First-principles data

tetragonal indium oxybromide in No. 129 by vdW-DF3-opt2 -> calculated minimum direct band gap 0.74 eV
BeZrO3 in R-3c by hybrid DFT (HSE06) -> calculated band gap 5.73 eV
NbS3-I in P-1 by r2SCAN+rVV10 -> volume per atom 19.3 Å3/atom
ScNiIr6 in Fm-3m by DFT-PBEsol -> density 18.59 g/cm³, D(E_F) 1.31 per eV per atom
Cd3PoSe2 in Imm2 by r2SCAN with spin-orbit coupling -> VB-edge spin splitting Δ_v from r2SCAN 0.000 meV, conduction-band-edge spin splitting calculated with r²SCAN 2 meV, Rashba parameter at the conduction band minimum (r2SCAN) 0.40 eV Å, fraction of the CBM spin texture along a single axis (r2SCAN) 86 %, overall single-axis fraction of the CBM spin texture (r2SCAN) 86 %
monoclinic aluminum selenide in No. 9 by DFT (r2SCAN) -> volume per atom 25.4 Å3/atom [experimental value: volume 24.63 Å³/atom (diffraction)]
rhombohedral TlAl3B4O12 in No. 155 by DFT (r2SCAN) -> magnetic moment per atom 0.00 μ_B/atom
hexagonal Nb2ZrGeC2 in No. 194 by PBEsol, quasi-harmonic to first order -> orientationally averaged linear TEC α at T = 300 K (GGA-PBEsol) 6.5 10⁻⁶/K, DFT-PBEsol average linear TEC in the range 300–1000 K 7.5 10⁻⁶/K, Grüneisen γ (PBEsol, 300 K) 1.67, PBEsol temperature derivative of pressure at constant volume at 300 K 4.13 MPa/K
orthorhombic rubidium sodium zinc telluride (RbNaZnTe2) in No. 36 by r2SCAN+rVV10 -> static k value 7.6
tetragonal NaBrCl4 in No. 127 by hybrid DFT (HSE06) -> calculated minimum direct band gap 3.02 eV
KNaGeF6 in P312 by DFT (r2SCAN) -> ΔE_f -2.95 eV/atom
CaSnP2Se6 in P-1 by DFT (r2SCAN) -> ΔE_f -0.66 eV/atom